When a free-standing 2D crystal of Bi2InSbS6 (Cm) (1 layer thick) is calculated with PBE+D3(BJ), the calculated min. direct gap is 1.580 eV.
When Li9Bi2Sb (Immm) is calculated with r2SCAN+SOC, the enthalpy of mixing ΔH_mix from the Fm-3m end members Li3Bi and Li3Sb is 1.329 meV per atom.
We ran PBE on wurtzite AlP and found that its cell volume per atom is 20.9 Å³/atom.
We ran PBEsol on eitelite Na2MgC2O6 and found that its calculated largest energy gap near the Fermi level is 4.415 eV and its calculated electronic gap between occupied and empty levels is 4.415 eV.
When the MoCoNiCu (100) surface (I-4m2) (d_slab = 7.2 Å) is calculated with PBE, the density of states N(E) averaged over approximately EF ± 0.2 eV is 1.042 states/eV per atom.
When hexagonal TaSi2 is calculated with r2SCAN+rVV10, the density of states N(E) averaged over approximately EF ± 0.2 eV is 0.339 states/eV per atom.
When a neutral As vacancy (site 1 of 2) in Sn4As3 (R-3m) (28-atom cell) is calculated with r2SCAN+rVV10, the density of states N(E) averaged over approximately EF ± 0.4 eV is 0.316 states/eV per atom.
We ran PBE on Sb substituting for Ge (site 1 of 2) in GeSi6 (P1) (1 in 4) and found that its calculated largest energy gap near the Fermi level is 0.495 eV and its calculated electronic gap between occupied and empty levels is 0.000 eV.
When RuRh2Co3 (P3m1) is calculated with LDA, the density of states N(E) averaged over approximately EF ± 0.4 eV is 1.203 states/eV per atom, the spin polarisation near the Fermi level is -15.19 % and the maximum site-projected spin moment is 1.800 μ_B.
We ran PBE+D3(BJ) on Bi4TeS3Se2 (P2/m) and found that its enthalpy of mixing ΔH_mix from the P2/m end members Bi2Te2Se and Bi2S2Se is 43.11 meV per atom.
When SrCaOsH6 (F-43m) is calculated with PBE, the formation enthalpy is -0.58 eV per atom.
We ran PBEsol on TiSiN2O (Cm) and found that its conduction-band effective mass is 1.67 m0.
We ran PBEsol on a free-standing 2D crystal of In2AlSe3 and found that its average distance from each atom to its closest neighbor is 2.527 angstrom, its vertical distance between the top and bottom atoms is 5.367 angstrom, its a-axis lattice constant is 3.892 angstrom, its unit-cell edge length b is 20.28 angstrom and its average bond length from Al to its 4 closest atoms is 2.497 angstrom.
We ran PBE on the (010) surface of AuAl (P21/m) (5.2 Å film) and found that its WF is 4.27 eV.
We ran PBE on the monoclinic Sr2ZnWO6 (010) surface (d_slab = 8.5 Å) and found that its γ_surf is 0.94 J/m^2.
We ran r2SCAN on FeNiTe2 (P-3m1) and found that its density of states N(E) averaged over approximately EF ± 0.2 eV is 0.841 states/eV per atom and its Fermi velocity averaged over the Fermi surface is 3.218 10⁵ m/s.
We ran LDA on a free-standing 2D crystal of InGaO2 (R3m) (2-layer-thick film) (remark: doubtful) and found that its CBM depth below vacuum is 5.73 eV.
When Sc3AlIn2N6 (C2/m) is calculated with MACE-MPA-0 (machine-learned potential), the cell volume per atom is 11.5 Å³/atom.
When the HfTiO4 (001) surface (P2/c) (d_slab = 7.6 Å) is calculated with PBEsol, the average distance from each atom to its closest neighbor is 1.933 angstrom, the film thickness measured between the outermost atomic centers is 6.004 angstrom and the smallest interatomic separation is 1.836 angstrom.
When CaZnMn4Se8 (F-43m) is calculated with PW91 (remark: not the ground state; doubtful: it includes the strain energy of another functional's geometry), the enthalpy of mixing ΔH_mix from the Fd-3m end members ZnMn2Se4 and CaMn2Se4 is 18.20 meV per atom.
When a Se-on-Te substitution in a sheet of HfSiTe (at an equibiaxial in-plane strain of +0.5%, 1 of every 8 replaced) is calculated with PBEsol (remark: doubtful), the WF is 4.64 eV.
When the (0001) surface of SiGe (R-3m) (12.9 Å film, hydrogen-capped) is calculated with PBE, the film thickness t between the outermost non-hydrogen atom centers is 10.37 angstrom and the smallest separation between two non-hydrogen atoms is 2.360 angstrom.
We ran r2SCAN on a neutral N vacancy (next to 3 Al and 1 Ga) in GaAl2N3 (P63mc) (48-atom cell) and found that its calculated largest energy gap near the Fermi level is 2.459 eV and its calculated electronic gap between occupied and empty levels is 0.089 eV. Measurements on GaAl2N3 (alloy, P63mc) find a band gap of 4.87 eV (film, optical transmittance and reflectance).
When MnWO4 (P2/c) is calculated with PW91, the maximum site-projected spin moment is 4.223 μ_B. In the lab, it shows an ordered moment of 4.5 μB (wolframite, monoclinic P2/c, for Mn, 9 K, neutron diffraction).
When Cs3RbF4 (Pm-3m) is calculated with PET-MAD-S 1.6 (machine-learned potential), the cell volume per atom is 26.1 Å³/atom.
When Sb4SeTe5 (P-1) is calculated with PBE, the calculated electronic gap between occupied and empty levels is 0.085 eV.
We ran PBE on W2MoSi4Ge2 (C2) and found that its formation enthalpy is -0.13 eV per atom.
When the Sc4AlN5 (100) surface (C2/m) (d_slab = 13.6 Å) is calculated with PET-OMat-S (machine-learned potential), the γ_surf is 3.04 J/m^2.
When a sheet of TaWS2Se2 (Pm) (1 layer) is calculated with PBE, the density of states N(E) averaged over approximately EF ± 0.2 eV is 0.501 states/eV per atom.
We ran LAK on a Hf-on-Ti substitution (site 1 of 2) in Ti2IrPtSi4 (Pm) (12.5% Hf-doped, at a (100) biaxial strain of +1.5% (ordered structure's axes)) and found that its density of states N(E) averaged over approximately EF ± 0.4 eV is 0.424 states/eV per atom.
When AlGa2BNP3 (Pm) is calculated with MACE-MPA-0 (machine-learned potential), the K0 is 75 GPa.
We ran PBEsol on the NaSnP (11-20) surface (P63mc) (d_slab = 5.9 Å) (remark: doubtful: it includes the strain energy of another functional's geometry) and found that its γ_surf is 0.60 J/m^2.